- Na3Sr3AsSb2 [P-62m], under an applied pressure of 3 GPa: PBEsol calculated E_gap 1.04 eV
- CaCd2ZnTe4 [R3m]: HSE06 calculated E_gap 1.61 eV
- BaCa2Bi2 [P-3m1]: HLE17 calculated E_gap 1.64 eV
- Lu2Pd2PBiO2 [P4mm]: optB88-vdW calculated E_gap 0.00 eV
- KCuC2 [C2/m]: PBEsol (remark: doubtful: it relaxed to a cell whose proportions differ from the given one's by over 8%) calculated E_gap 1.63 eV
- K2Tl3InBr6 [C2], +1% biaxial strain in the (001) plane: B3PW91 calculated E_gap 3.69 eV
- TaAu5 [C2/m]: HISS+SOC calculated E_gap 0.00 eV
- NaCa2InCl6 [R3]: HSE06 calculated E_gap 4.49 eV
- Cd4Zn2Se2TeS3 [P1]: HSE06 calculated E_gap 1.86 eV
- chalcopyrite magnesium silicon phosphide: vdW-DF3-opt1 calculated E_gap 1.28 eV; vs observed: band gap 2.34 eV (chalcopyrite, UV-vis-NIR transmittance)
- NaAlSe2 [C2], +2.4% [010] uniaxial strain, lateral dimensions fixed: RS-DDH calculated E_gap 4.97 eV
- LiScCl4 [P2/m]: HSE06+D3 calculated E_gap 4.57 eV
- Ir2CoAl3 [P-3m1]: HSEsol calculated E_gap 0.00 eV
- CrB4 [Immm]: PBEsol+DMFT calculated E_gap 0.00 eV
- Tl2Pb2S3 [C2/m], ε_biax = -2% in the (001) plane: rVV10 calculated E_gap 0.20 eV
- Sn3SiGe4 [P-43m]: HSE06 calculated E_gap 0.35 eV
- ordered MgS0.6Se0.2Te0.2 [Imm2], under an applied pressure of 0.5 GPa: LDA calculated E_gap 1.78 eV
- CrNi2Ag [P4/mmm]: LDA calculated E_gap 0.00 eV
- Nb3MoAl2C2 [P3m1]: HSE06 calculated E_gap 0.00 eV
- TiVC [Cmmm]: HSE06 calculated E_gap 0.00 eV
- KB2BiO6 [R-3]: r²SCAN+D3(BJ) calculated E_gap 2.13 eV
- Mg2CdZnTe4 [P-4m2], +3% biaxial strain in the (110) plane, other dimensions held: LDA+U calculated E_gap 1.21 eV
- TaTi2SiC4 [P3m1], -1.6% uniaxial deformation along [0001]: HSEsol calculated E_gap 0.00 eV
- CdZnS2 [R3m], -0.8% uniaxial strain along [0001]: r²SCAN0 calculated E_gap 3.43 eV
- Fr2WOCl5 [I4mm]: HSE06 calculated E_gap 0.00 eV
- montroydite (HgO) [Pnma]: r²SCAN+D3(BJ) (remark: doubtful: two programs disagree under rev-vdW-DF2) calculated E_gap 1.37 eV; vs observed: band gap 2.15 eV (300 K)
- ordered Sn0.25Si0.75 [P-4m2], +3% uniaxial deformation along [100]: PBEsol (remark: doubtful: the gap is so narrow that the bands may be crossed or inverted) calculated E_gap 0.07 eV
- SnHfSi2O7 [C2]: optB88-vdW calculated E_gap 3.15 eV
- cubic VFeSb, +1% uniaxial deformation along [001]: r²SCAN calculated E_gap 0.57 eV
- Al4BP5 [R3m]: PBEsol calculated E_gap 1.07 eV
- AlIn3NP2As [Pm]: PBEsol calculated E_gap 0.00 eV
- ordered In0.6Al0.4P0.6As0.4 [R3m]: HSE06 calculated E_gap 1.44 eV